First-principles data

PBE+D3(BJ) predicts that PtPBr (space group P3m1, #156) has an elastic tensor component C44 of 7.95 GPa and a VRH Poisson's ratio of 0.302. LAK gives a nanosheet of Mo4SeS5Te2 (remark: doubtful: it includes the strain energy of another functional's geometry) an E_mix (reference: Mo2S3Te and Mo2Se3Te sheets of the same type) of 2.319 meV per atom. rev-vdW-DF2 gives a sheet of LiNH2O3 (space group P21/c) (2 layers) a calculated E_gap of 2.48 eV. GGA-PBEsol predicts that a neutral silicon-site vacancy (V_Si) (site 3 of 3) in Ge3Si3N8 (space group Pm, #6) (28-atom cell, from the pure elements) has a defect formation energy of 11.64 eV. revPBE+D3(BJ) gives a sheet of Si2CO2 (space group I-4m2) (1 layer) an E_vac − E_VBM of 7.06 eV. In the lab, bulk SiO2 (α-quartz, P3121) shows a band gap of 8.9 eV. HSE gives the α-quartz silica(10-10) surface (space group P3221, #154) (7.1 Å film) (remark: doubtful: the cell's symmetry or starting geometry may have kept it from a lower structure) a calculated E_gap of 3.78 eV. GGA-PBEsol gives the ZrCuSiAs(1 0 0) surface (space group P4/nmm, #129) (5.5 Å film) a vacuum work function of 4.64 eV. Experiment gives AgP2 (P21/c) a = 6.217, b = 5.059, c = 7.806 Å (on the paper's own axes). GGA-PBE predicts that AgP2 (silver diphosphide) (space group P21/c, #14) has an a of 6.241 Å, a lattice parameter b of 5.116 Å and a cell length c of 7.892 Å. GGA-PBEsol gives RuNiSi (space group P-62m) a density of states N(E) averaged over approximately E_F ± 0.2 eV of 1.101 states/eV per atom. GGA-PBE predicts that a tin substitutional on titanium (Sn_Ti) in rock-salt titanium nitride (1 in 16) has a substitutional energy of 6.52 eV. GGA-PBEsol gives Sb4SeTe5 (space group C2/m, #12) a volume per atom of 30.6 Å³/atom. SevenNet-0+D3(BJ) (machine-learned potential) gives a sheet of HfZrSn2S8 (space group Pm) (2 layers) a cleavage energy E_cl of 0.36 J/m².